{"compound": "ZnCdGa4O8", "space_group": "C2/m", "method": "r2SCAN", "volume [Å³/atom]": 10.8}
{"compound": "Ni2CuGa", "space_group": "I4/mmm", "method": "PBEsol", "bulk modulus [GPa]": 193}
{"compound": "In4AlP4As", "space_group": "Imm2", "system": "-1.5% equibiaxial strain in (010)", "method": "r2SCAN", "volume [Å³/atom]": 24.6}
{"compound": "ZrAuCu4", "space_group": "F-43m", "method": "PBEsol", "phonon-limited resistivity at 300 K [μΩ cm]": 36.3}
{"compound": "BiBr3", "space_group": "C2/m", "method": "r²SCAN+rVV10", "density [g/cm³]": 5.280, "mean distance to the nearest neighbour [Å]": 2.873, "lattice constant a [Å]": 7.135, "lattice constant b [Å]": 12.35, "lattice constant c [Å]": 6.828, "β of the conventional cell [°]": 110.2, "experimental value": "BiBr3 (P21/c): density = 5720 kg/m³ (298 K)"}
{"compound": "Zr5TaIr2", "space_group": "P-4m2", "system": "at the lattice parameters of Ti5TaIr2", "method": "PBEsol", "density of states within about 0.2 eV of the Fermi level [states/eV per atom]": 0.824}
{"compound": "SrSe2", "space_group": "C2/c", "system": "at the lattice parameters of SrS2", "method": "M11-L", "calculated smallest direct gap [eV]": 1.220}
{"compound": "LaGaSi", "space_group": "C2/m", "method": "MACE-MPA-0 (machine-learned potential)", "formation energy [eV/atom]": -0.62}
{"compound": "Y4Te3S4", "space_group": "C2/m", "method": "r2SCAN", "volume [Å³/atom]": 27.9}
{"compound": "β-tin", "system": "uniaxial strain ∥ [100]: -3.6%", "method": "GFN1-xTB (tight binding)", "remark": "doubtful", "volume [Å³/atom]": 22.9, "experimental value": "unstrained Sn (I41/amd): volume = 27.05 Å³/atom (diffraction)"}
{"compound": "BAl4As4Sb", "space_group": "I-4m2", "system": "under +3% shear between [100] and [001]", "method": "r2SCAN", "energy relative to the unstrained cell [meV/atom]": 3.409, "shear stress [GPa]": 1.640}
{"compound": "Sr2Pt2In", "space_group": "Immm", "method": "HSE06", "calculated band gap [eV]": 0.00}
{"compound": "MgAgAs-type TiPtGe", "system": "+3% equibiaxial strain in (110)", "method": "WC", "calculated smallest direct gap [eV]": 1.343}
{"compound": "Hg3CdSeTe3", "space_group": "Pmm2", "method": "SOGGA", "shear modulus (Hill average) [GPa]": 13.70, "Young's modulus (Hill average) [GPa]": 37.32, "Poisson's ratio (Hill average)": 0.362, "longitudinal speed of sound in a polycrystal [km/s]": 2.912, "transverse speed of sound in a polycrystal [km/s]": 1.353, "elastic Debye temperature [K]": 142.0}
{"compound": "BaTa2O6 (barium metatantalate)", "space_group": "P-31m", "system": "-1.5% equibiaxial strain in (11-20)", "method": "HSE06", "calculated smallest direct gap [eV]": 6.078, "experimental value": "unstrained BaTa2O6 (tetragonal, P4/mbm): band gap = 3.8 eV"}
{"compound": "Sr3Se2Te", "space_group": "P-3m1", "system": "at the lattice parameters of Ba3Se2Te", "method": "r2SCAN", "mean distance to the nearest neighbour [Å]": 3.370, "mean distance from the Sr site to its 6 nearest neighbours [Å]": 3.392}
{"compound": "MgZn4SSe4", "space_group": "R3m", "system": "at p = 1.5 GPa", "method": "PBEsol", "remark": "without LO-TO splitting", "highest zone-center phonon frequency [cm-1]": 345}
{"compound": "CdHg3Se2Te2", "space_group": "Cmm2", "method": "revM06", "calculated smallest direct gap [eV]": 1.506}
{"compound": "La3O4I", "space_group": "P4/mmm", "method": "SG4", "shear modulus (Hill average) [GPa]": 30.28, "Young's modulus (Hill average) [GPa]": 77.20, "elastic constant C11 [GPa]": 148.9, "elastic constant C12 [GPa]": 52.15, "elastic constant C13 [GPa]": 25.21}
{"compound": "Ca3WO6 (tricalcium tungstate)", "space_group": "C2/m", "system": "uniaxial strain ∥ [100]: -1.5%", "method": "HSE06", "calculated smallest direct gap [eV]": 4.647}
{"compound": "SrCd2Bi2", "space_group": "C2/m", "system": "at the lattice parameters of SrZn2Bi2", "method": "PBEsol", "remark": "without LO-TO splitting", "highest zone-center phonon frequency [cm-1]": 136}
{"compound": "TaMo5Ir2", "space_group": "P-4m2", "method": "rVV10", "density of states within about 0.2 eV of the Fermi level [states/eV per atom]": 1.113}
{"compound": "Ga2Al2As3Bi", "space_group": "Cmm2", "method": "PET-OMAD-S (machine-learned potential)", "volume [Å³/atom]": 24.9}
{"compound": "MgZnO2", "space_group": "P-4m2", "system": "+2% equibiaxial strain in (001)", "method": "r2SCAN", "volume [Å³/atom]": 11.9}
{"compound": "HgZn3Se4", "space_group": "R3m", "method": "LDA", "remark": "doubtful: the gap is so narrow that the bands may be crossed or inverted", "calculated smallest direct gap [eV]": 0.127}
{"compound": "K2BaPtO4", "space_group": "I-4m2", "method": "optB88-vdW", "density of states within about 0.2 eV of the Fermi level [states/eV per atom]": 1.439}
{"compound": "Si4GeC3", "space_group": "P-43m", "system": "-1.6% equibiaxial strain in (001)", "method": "HSE06", "calculated band gap [eV]": 0.00}
{"compound": "Al5As2P3", "space_group": "R3m", "method": "PBEsol", "mean electron effective mass [m_e]": 0.32}
{"compound": "Co2B", "space_group": "I4/mcm", "method": "SCAN", "calculated band gap [eV]": 0.00, "experimental value": "band gap = 0 eV (a metal, no gap)"}
{"compound": "Ir5Ru", "space_group": "P4/mmm", "method": "LDA", "calculated band gap [eV]": 0.00}
{"compound": "CuAl", "space_group": "Pmma", "method": "r2SCAN", "transverse speed of sound in a polycrystal [km/s]": 3.218, "elastic Debye temperature [K]": 455.5}
{"compound": "Ti5MoN6", "space_group": "P-62m", "method": "optB88-vdW", "net magnetic moment [μB/atom]": 0.20}